- Ba2CuInO3S (P4/nmm), +4.5% shear strain between [110] and [001]: GGA-PBEsol median optical excitation energy 5.857 eV, τ_shear 1.995 GPa
- intermetallic Au₂Pb (Fd3̄m, cubic), -1.5% (001) biaxial strain: DFT-LDA cell volume per atom 20.4 A^3/atom [measured: unstrained Au2Pb (Fd-3m): volume 20.75 Å³/atom (diffraction)]
- intermetallic ScNb₄Fe₅ (P4/mmm, tetragonal): r²SCAN density of states within about 0.2 eV of the Fermi energy 0.690 states/eV per atom, spin polarization ratio near the Fermi energy 54.60 %, highest spin magnetic moment among all atomic sites 1.649 Bohr magnetons
- chalcopyrite silver aluminum disulfide, ε_biax = +2% in the (100) plane, all other strains zero: HSE calculated lowest direct band-gap energy E_dir 3.065 eV, strain energy per atom 7.233 meV atom⁻¹, mean biaxial stress (tension positive) 2.654 GPa [measured: unstrained AgAlS2 (I-42d): band gap 3.19 eV (single crystal, 300 K, thermoreflectance)]
- intermetallic TiAgCu₂ (Pmm2, orthorhombic): GGA-PBEsol formation enthalpy 0.09 eV/atom
- SrMg₂Ir₄Si₄ (strontium magnesium iridium silicide) (I4̄2m, tetragonal), under 7.5 GPa: r²SCAN density of states within about 0.4 eV of the Fermi energy 0.358 states/eV per atom
- intermetallic Ni₃Cu₅ (P4mm, tetragonal): r²SCAN calculated band gap E_g 0.00 eV
- intermetallic ScAu₂Zn (Fm3̄m, cubic): HSE12s calculated band gap E_g 0.00 eV
- C₂₈H₂₀N₂O₂S₂ (P2₁/c, monoclinic), under 2 GPa: r²SCAN+D3(BJ) lowest ω_opt(Γ) (< 0 if imaginary) 40.50 cm^-1
- NiAs-type titanium monotelluride, under 4.5 GPa: HSE cell volume per atom 19.8 A^3/atom [measured: TiTe (P63/mmc) at ambient pressure: volume 20.34 Å³/atom (diffraction)]
- MgAu2In (Fm-3m): revTPSS cell volume per atom 18.3 A^3/atom
- intermetallic Rh₂Ga₂Sn (P3̄m1, trigonal): GGA-PBEsol cell volume per atom 16.8 A^3/atom
- intermetallic Fe₂Pt₅Zn (I4/mmm, tetragonal), cell parameters taken from Fe₂Ni₅Zn: GGA-PBEsol magnetization M 0.45 μ_B/atom
- AuBa₂BrSe₂ (R3̄m, rhombohedral): r²SCAN (remark: doubtful) hole effective mass m_h* harmonically averaged over directions 1.984 m_e
- intermetallic Fe₄Pd₄Pt₅ (I4/m, tetragonal), cell parameters taken from Fe₄Pd₄Ni₅: GGA-PBEsol calculated band gap E_g 0.00 eV
- C₉H₉ClN₂O₂ (P1̄, triclinic), ε_biax = +2.4% in the (001) plane, all other strains zero: rVV10 (remark: doubtful) electron effective mass m* 2.91 m_e
- Pb₂CdSnTe₄ (lead cadmium tin telluride) (I4/mmm, tetragonal): GGA-PBEsol calculated band gap E_g 0.00 eV
- intermetallic Sc₅In₃ (Cmmm, orthorhombic): DFT-LDA density of states within about 0.2 eV of the Fermi energy 1.352 states/eV per atom
- β-manganese dioxide: SCAN highest spin magnetic moment among all atomic sites 2.601 Bohr magnetons [measured: ordered moment 2.34 μB (rutile, for Mn, neutron scattering)]
- C₁₂H₂₄MnN₆O₂S₄ (P2₁/c, monoclinic), under 2 GPa: r²SCAN+D3(BJ) lowest ω_opt(Γ) (< 0 if imaginary) 36.12 cm^-1
- intermetallic UCoGa₅ (P4/mmm, tetragonal): PET-OMat-S (machine-learned potential) cell volume per atom 17.4 A^3/atom [measured: volume 17.21 Å³/atom (diffraction)]
- LiLuCl₄ (lithium lutetium chloride) (I4₁/a, tetragonal), +2.4% (100) biaxial strain: r²SCAN (remark: doubtful) hole effective mass m_h* harmonically averaged over directions 1.138 m_e
- Cs₂BaTe₂ (cesium barium telluride) (Ibam, orthorhombic): HSE mass per unit volume 3.718 g cm⁻³, mean nearest-neighbor separation 3.538 Å, unit cell dimension a 9.290 Å, b-axis lattice constant 14.89 Å, c-axis length 8.500 Å, avg. NN distance at the Ba site (4 neighbors) 3.364 Å
- MgPb₄SSe₄ (I4/m, tetragonal), -1% (001) biaxial strain: GGA-PBEsol electron effective mass m* 0.19 m_e
- intermetallic RuCo₂CuAl₄ (R3̄m, rhombohedral): DFT-LDA cell volume per atom 11.9 A^3/atom
- CoGaAl (P42/mmc), +3% uniaxial strain along [001]: r²SCAN cell volume per atom 14.7 A^3/atom
- CaZrO₃ (calcium zirconium oxide) (I4/mcm, tetragonal): HSE06+BSE refractive index at λ = 589 nm from the Bethe–Salpeter equation 2.175 [measured: CaZrO3 (orthorhombic perovskite, Pnma): refractive index 2.05 (at 589 nm, least principal value)]
- Cs3BiBr6 (Fm-3m): DFT-LDA cell volume per atom 44.3 A^3/atom
- KAuCl₄ (potassium gold(III) chloride) (C2/c, monoclinic), cell parameters taken from RbAuCl₄: DFT-LDA calculated band gap E_g 1.69 eV
- ordered Zr₀.₅Ti₀.₅Pd (P4/mmm, tetragonal): r²SCAN calculated band gap E_g 0.00 eV
- C₂₇H₂₀OSe₂ (P1̄, triclinic): DFT-LDA calculated band gap E_g 1.70 eV
- defect chalcopyrite HgIn₂Te₄: GGA-PBEsol cell volume per atom 34.5 A^3/atom [measured: volume 33.81 Å³/atom (diffraction)]